nickel phosphorus trisulfide (NiPS3) (No. 12)
functional: r2SCAN+rVV10
remark: not the ground state
maximum atom-resolved spin moment: 1.402 μ_B
measured: ordered moment = 1.05 μB (for Ni, by neutron diffraction)

zirconia (ZrO2) (No. 29), N_O defect (3-fold site), 1 in 16
functional: HSE06@PBE
remark: doubtful: differences from other cells or methods may come from unequal k-meshes, smearings or other settings
maximum atom-resolved spin moment: 0.265 μ_B

manganese selenide (MnSe) (No. 166)
functional: PBE+U
maximum atom-resolved spin moment: 4.500 μ_B

manganese(II) oxide (MnO) (No. 166)
functional: DFT (PBEsol)
maximum atom-resolved spin moment: 3.977 μ_B
measured: ordered moment = 4.7 μB (NaCl type, rhombohedrally distorted, for Mn)

HfTi2VO8 (No. 8)
functional: DFT-LDA
maximum atom-resolved spin moment: 0.646 μ_B

chromium(III) chloride (CrCl3) (No. 12)
functional: vdW-DF
maximum atom-resolved spin moment: 3.017 μ_B
measured: CrCl3 (hexagonal): ordered moment = 2.7 μB (for Cr, neutron diffraction)

MoWIr2O8 (P-1)
functional: DFT (PBEsol)
remark: doubtful
maximum atom-resolved spin moment: 0.991 μ_B

SnGeSb2Te5 (No. 8), v_Te^0 defect (site 4 of 5), 36-atom cell
functional: HSE06 hybrid DFT
maximum atom-resolved spin moment: 0.000 μ_B

Hf2TiVO8 (No. 35)
functional: MS2
maximum atom-resolved spin moment: 0.958 μ_B

TiVO4 (No. 11)
functional: revTPSS
maximum atom-resolved spin moment: 0.930 μ_B

VHf2NbO8 (No. 82)
functional: DFT (PBEsol)
maximum atom-resolved spin moment: 1.364 μ_B

manganese titanate-II
functional: DFT-LDA
maximum atom-resolved spin moment: 4.431 μ_B
measured: ordered moment = 3.9 μB (for Mn, 2 K, neutron diffraction)